{"formula": "RbLaS2", "sg": "No. 166", "case": "biaxially strained by +2% in the (0001) plane, cell otherwise fixed", "measured": "RbLaS2 (R-3m): band gap = 3.84 eV (doped, band edge in photoluminescence excitation)", "xc": "HSE06@PBE", "calculated bandgap energy [eV]": 3.64}
{"formula": "RhSn", "sg": "P213", "case": "-1% uniaxial strain along [110]", "xc": "r2SCAN", "calculated bandgap energy [eV]": 0.00}
{"formula": "SnO2", "sg": "P42/nmc", "measured": "SnO2 (P42/mnm): band gap = 3.6 eV (n-type)", "xc": "HSEsol", "calculated bandgap energy [eV]": 2.31}
{"formula": "AgBiSeCl2", "sg": "No. 63", "case": "in the unit cell of AgBiSCl2", "xc": "HSE06@PBE", "calculated bandgap energy [eV]": 2.26}
{"formula": "Rb2GeSe3", "sg": "No. 12", "case": "-0.8% uniaxial strain parallel to [001]", "xc": "LDA", "calculated bandgap energy [eV]": 1.21}
{"formula": "AlB3N2As2", "sg": "P3m1", "xc": "rev-vdW-DF2", "calculated bandgap energy [eV]": 0.00}
{"formula": "Cu2FeSnS4", "sg": "No. 42", "case": "+1.5% uniaxial strain parallel to [100]", "measured": "unstrained Cu2FeSnS4 (I-42m): band gap = 1.5 eV", "xc": "LDA", "calculated bandgap energy [eV]": 0.00}
{"formula": "rhombohedral WS2", "case": "+1% (10-10) biaxial strain", "measured": "unstrained WS2 (3R, R3m): optical gap = 2.07 eV", "xc": "PBE+D3(BJ)", "calculated bandgap energy [eV]": 0.96}
{"formula": "TiSi2O6", "sg": "C222", "case": "+3% shear strain between [001] and [100]", "xc": "LDA", "calculated bandgap energy [eV]": 4.23}
{"formula": "CuAu-ordered GaSb0.5As0.5", "sg": "No. 115", "case": "+1.5% (100) biaxial strain", "measured": "unstrained GaSb0.5As0.5 (alloy, F-43m): band gap = 0.81 eV", "xc": "B3LYP", "remark": "doubtful: the run may have ended in a false, metastable or unconverged electronic or spin state", "calculated bandgap energy [eV]": 0.29}
{"formula": "YAlO3", "sg": "R32", "xc": "PBEsol", "calculated bandgap energy [eV]": 4.13}
{"formula": "Al", "case": "pressure: 4.5 GPa", "measured": "Al (Fm-3m) at ambient pressure: band gap = 0 eV (a metal, no gap)", "xc": "r2SCAN+D4", "calculated bandgap energy [eV]": 0.00}